First-principles data

ScInSi2O7 (C2), Sn substituting for In, 1 in 4 by GGA-PBE (remark: doubtful: it includes the strain energy of another functional's geometry) => substitution energy 1.4 eV
rhombohedral BiSbSeTe2 (R3m, No. 160) by RPBE+D3 => elastic constant C13 17.97 GPa, elastic constant C33 29.40 GPa, elastic constant C44 22.65 GPa, Poisson's ratio (Hill average) 0.229
cubic ordered AlSb0.25As0.75 (P-43m, No. 215) by PBE+D3(BJ) (remark: doubtful: it includes the strain energy of another functional's geometry) => energy of mixing from AlSb and AlAs in the F-43m structure 27.60 meV/atom
BC8 Si, substitutional As atom, 3.12% As substitution by r²SCAN => lattice constant a 6.645 Å, mean distance from the doped site to its 4 nearest neighbours 2.443 Å, change in volume per atom 0.038 %
NdLaTe6 (Amm2), sheet, 1 layer by PBE+D3(BJ) => mean distance to the nearest neighbour 3.154 Å, height between the outermost atoms 9.320 Å, lattice constant a 4.371 Å
ZnWO4 (P2/c), neutral O vacancy (3-fold site), 24-atom cell by GGA-PBEsol => computed widest gap near the Fermi level 1.442 eV, computed gap between filled and empty levels 1.442 eV
trigonal PbCdSnTe3(11-20) (P3m1, No. 156), film 6.6 angstroms in thickness by r²SCAN (remark: doubtful: the cell's symmetry or starting geometry may have kept it from a lower structure) => electron affinity 4.3 eV
triclinic Ga5AlAs6 (P1, No. 1), neutral As on the Ga site (site 3 of 5), 24-atom cell, chemical potentials of the pure elements by GGA-PBE (remark: doubtful: it includes the strain energy of another functional's geometry) => formation energy 2.0 eV
ε-Ag3Sn (Pmmn, No. 59) by DFT-LDA => formation energy 0.0 eV per atom; vs measured: formation enthalpy -16.7 kJ/mol (ε, 298 K, nominal composition Ag0.744Sn0.256, tin solution calorimetry)
PtNiZn2, thin (110)-oriented layer, ~9 Å slab cut parallel to {101} of the tetragonal parent structure, with Co occupying the outermost Ni sites by r²SCAN (remark: doubtful) => work function 4.8 eV
NaTl-type LiCd(111), film 3.8 angstroms in thickness by GGA-PBEsol (remark: doubtful) => density of states within about 0.2 eV of the Fermi level 0.292 states/eV per atom
Co2NiSi6 (I4/mmm), (100) surface, 3.8 Å film by GGA-PBEsol (remark: doubtful: the cell's symmetry or starting geometry may have kept it from a lower structure) => density of states within about 0.2 eV of the Fermi level 0.470 states/eV per atom
monoclinic PtPdSe4(001) (P21/c, No. 14), film 8.9 angstroms in thickness by GGA-PBEsol => mean distance to the nearest neighbour 2.383 Å, distance between the film's outermost nuclei 7.755 Å, shortest distance between two atoms 2.353 Å
NbCoPb (Imm2), Fe substituting for Co, under +3% of biaxial strain in the (110) plane, 25% Fe by GGA-PBEsol => lattice constant a 4.116 Å, lattice constant b 4.353 Å, lattice constant c 6.157 Å, mean distance from the doped site to its 8 nearest neighbours 2.620 Å, change in volume per atom 0.250 %
α-LaC2(100), film 7.8 angstroms in thickness by GGA-PBEsol => work function 2.9 eV
tetragonal Al2GaN3 (I4/mmm, No. 139), substitutional C impurity at the N site (next to 2 Al and 4 Ga), 1/15 substitution by DFT-LDA (remark: doubtful: it includes the strain energy of another functional's geometry) => substitution energy 4.4 eV
monoclinic Ag2CO3, neutral missing O atom (3-fold site), supercell of 36 atoms by GGA-PBEsol => mean outward shift of the defect site's first shell of neighbours -0.302 Å, largest shift of a host atom 0.418 Å
2H-SnS2 (P-3m1), sheet, 1 layer by rev-vdW-DF2 => ionization energy 6.9 eV; vs measured: SnS2 (P-3m1): ionisation energy 6.54 eV
orthorhombic ZnSb (Pbca) by GGA-PBEsol (remark: doubtful: the gap is so narrow that the bands may be crossed or inverted) => computed band gap 0.0 eV; vs measured: band gap 0.5 eV
orthorhombic ordered NbAs0.5P0.5 (Imm2, No. 44), neutral P on the As site, biaxially strained by +2% in the (001) plane (tetragonal {001}), cell of 36 atoms by GGA-PBE => density of states within about 0.4 eV of the Fermi level 0.294 states/eV per atom
rhombohedral ordered SnSi1.5Ge1.5C(11-20) (R3m, No. 160), film 7.4 angstroms in thickness by optB86b-vdW (remark: doubtful: it includes the strain energy of another functional's geometry) => surface energy 0.6 J/m²
trigonal Al3PAs2(11-20) (P3m1, No. 156), film 5.9 angstroms in thickness by PBE+D3 (remark: doubtful: it includes the strain energy of another functional's geometry) => surface energy 1.0 J/m²
rhombohedral ordered Sc0.8In0.2N (R-3m, No. 166), neutral missing Sc atom (site 2 of 2), supercell of 30 atoms by r²SCAN (remark: doubtful: the moment doesn't fit the electron count, so bands are partly filled on this k-mesh) => computed widest gap near the Fermi level 1.483 eV, computed gap between filled and empty levels 0.000 eV
zinc-blende Si0.5Ge0.5(110), 7.9 Å film with H-terminated surfaces by GGA-PBE => computed band gap 1.3 eV; vs measured: Si0.5Ge0.5 (alloy, amorphous): optical gap 1.45 eV (film, hydrogenated a-Si,Ge:H, about 50 at.% Ge, glow discharge, Tauc plot)